Formula	Symmetry	Case	Functional	Remark	Result	measured
CaBe2Sb2	P-3m1	-	DFT (PBEsol)	-	E_f -0.29 eV atom⁻¹	-
Mo2SSe3	-	sheet, +0.8% biaxial strain in its plane	r2SCAN meta-GGA	-	average nearest-neighbor distance ⟨dNN⟩ 2.474 Å; z_max − z_min of the atomic positions 3.347 Å; minimum distance from Se to its nearest neighbors 2.531 Å; longest Se–X distance (X = first-shell neighbor) 2.548 Å	-
rhombohedral As2SeTe2	R-3m	-	WC	doubtful: it includes the strain energy of another functional's geometry	ΔE (vs. C2/m phase) -79.21 meV atom⁻¹	-
tetragonal Ga6P5As	P-4m2	uniaxially strained by -1% along [100]	GFN1-xTB (tight binding)	-	E_strain 0.703 meV atom⁻¹; uniaxial stress (tension positive) -1.004 GPa	-
tetragonal RuTiPb2O6	P4/mmm	-	PET-OMat-S (machine-learned potential)	-	V/N 12.5 Å3/atom	-
rhombohedral Pd6GeBi	R-3m	under biaxial strain of +3% in the (0001) plane	r2SCAN meta-GGA	doubtful	E_strain 19.40 meV atom⁻¹	-
trigonal TaGeSi	P3212	-	DFT (PBE)	-	E_f -0.33 eV atom⁻¹	-
body-centered cubic Ag	-	-	DFT (PBE)	-	V/N 18.0 Å3/atom	Ag (Fm-3m): volume 17.06 Å³/atom (diffraction)
Pb3Ge	C2/m	-	DFT (PBEsol)	-	mass density 10.59 g/cc; average nearest-neighbor distance ⟨dNN⟩ 3.092 Å; a-axis lattice constant 11.15 Å; unit-cell parameter b 10.97 Å; c-axis lattice parameter 3.559 Å; angle β between the conventional lattice vectors a and c 90.16 °	-
GeSi9	I-4	-	SevenNet-0 (machine-learned potential)	-	Voigt–Reuss–Hill shear modulus 46.05 GPa; polycrystalline Young's modulus (Hill) 117.9 GPa; c11 144.4 GPa; c12 59.21 GPa; c13 63.77 GPa; c33 139.5 GPa	-
monoclinic SnSi2O6	C2	at the lattice parameters of Si2GeO6	r2SCAN meta-GGA	-	average nearest-neighbor distance ⟨dNN⟩ 1.649 Å; mean distance d_avg of the 4 nearest atoms from the Sn site 1.928 Å	-
monoclinic AsGaSe2Te	Cm	-	rev-vdW-DF2	-	mean distance d_avg of the 6 nearest atoms from the As site 2.804 Å	-
NbP	P-6m2	+1% biaxial strain in the (0001) plane	DFT (PBEsol)	-	DOS within ~0.2 eV of EF 0.282 states/eV per atom; Fermi-surface average of vF 3.187 10⁵ m/s; E_strain 2.750 meV atom⁻¹; mean in-plane stress σ∥ (positive = tensile) 2.756 GPa	-
orthorhombic Pd3TaTi2Ge3	Amm2	-	DFT (PBE)	-	V/N 15.9 Å3/atom	-
rhombohedral SnMg2GeO6	R3	-	rigid-ion Morse (force field)	-	Voigt–Reuss–Hill shear modulus 78.96 GPa; polycrystalline Young's modulus (Hill) 204.3 GPa; c11 328.5 GPa; c12 130.3 GPa; c13 85.12 GPa; c33 251.3 GPa	-
AuCuSn2	Pnnm	-	DFT (PBE)	-	DOS within ~0.2 eV of EF 0.337 states/eV per atom	-
monoclinic Ti2V2CN	Pm	-	MS2	-	DOS within ~0.2 eV of EF 0.535 states/eV per atom	-
delta′-NbN	P63/mmc	under biaxial strain of -0.5% in the (0001) plane	PET-OMat-S (machine-learned potential)	without LO-TO splitting	highest phonon wavenumber at q = 0 (without LO–TO splitting) 646 cm⁻¹	-
zincblende MnTe	-	under an applied pressure of 3 GPa	DFT (PBE)	-	calculated bandgap energy 0.00 eV	MnTe (zincblende, F-43m): band gap 3.2 eV (film, metastable, MBE-grown)
monoclinic CdCaSi2O6	C2/c	at the lattice parameters of CaZnSi2O6	LAK	-	calculated lowest direct band-gap energy E_dir 5.269 eV	-
tetragonal ordered Hf2Al0.5Ga0.5	P4/mcc	-	DFT (PBE)	-	DOS within ~0.4 eV of EF 0.967 states/eV per atom; energy difference ΔE with respect to the I422 ordered configuration 1.464 meV atom⁻¹	-
orthorhombic Ru2PbSrO6	Amm2	under biaxial strain of +0.8% in the (001) plane	DFT (PBEsol)	-	DOS within ~0.2 eV of EF 0.540 states/eV per atom; E_strain 1.402 meV atom⁻¹; mean in-plane stress σ∥ (positive = tensile) 2.584 GPa	-
RhO2	P42/mnm	+1.5% uniaxial strain along [110]	DFT-LDA	-	V/N 10.1 Å3/atom	-
SnHf3S8	-	isolated sheet	SevenNet-l3i5 (machine-learned potential)	-	mean in-plane stiffness (2D Young's modulus) 59.35 N/m	-